Q: What does HSE give for CaMgMnF₆ (space group P3̄1c, #163)?
A: The calculated lowest direct bandgap is 6.07 eV.

Task: estimate the HSE result for C23H14O3 (space group P-1).
Answer: calculated lowest direct bandgap 3.26 eV and calculated band gap in the presence of spin-orbit coupling 3.22 eV

Q: What does r2SCAN+rVV10 give for C5H3NOS (space group P21/c)?
A: The calculated lowest direct bandgap is 2.82 eV.

Task: estimate the HSE result for NaEuP₂S₆ (space group P1̄, #2).
Answer: calculated lowest direct bandgap 0.46 eV

Task: estimate the HSE result for K₂NiSb₂ (space group Cmcm, #63).
Answer: calculated lowest direct bandgap 1.21 eV, calculated band gap in the presence of spin-orbit coupling 1.11 eV and calculated smallest same-k valence-to-conduction gap with SOC 1.22 eV

Task: estimate the HSE result for CsKCaCl4 (space group I4mm).
Answer: calculated lowest direct bandgap 6.42 eV and calculated band gap in the presence of spin-orbit coupling 6.29 eV

Task: estimate the HSE result for Li₂CoF₅ (space group C2/c, #15).
Answer: calculated lowest direct bandgap 4.21 eV

Q: What does HSE give for Li₂PbMoCl₈ (space group P1̄, #2)?
A: The calculated lowest direct bandgap is 1.55 eV.

Q: What does HSE give for cassiterite (tin dioxide)?
A: The calculated lowest direct bandgap is 2.84 eV, the calculated band gap in the presence of spin-orbit coupling is 2.85 eV and the calculated smallest same-k valence-to-conduction gap with SOC is 2.85 eV.
When SnO2 (P42/mnm) is measured, the band gap is 3.5 eV (approximate) and the band gap is 3.6 eV (300 K, optical).

Q: What does HSE give for SrNi₂Ti₂O₇ (space group Fmm2, #42)?
A: The calculated lowest direct bandgap is 4.09 eV.

Task: estimate the HSE result for In₂GeTe (space group I4̄2d, #122).
Answer: calculated lowest direct bandgap 0.49 eV, calculated band gap in the presence of spin-orbit coupling 0.31 eV and calculated smallest same-k valence-to-conduction gap with SOC 0.31 eV

Task: estimate the HSE result for RbCrSnSe₄ (space group Pm, #6).
Answer: calculated lowest direct bandgap 1.54 eV and calculated band gap in the presence of spin-orbit coupling 1.05 eV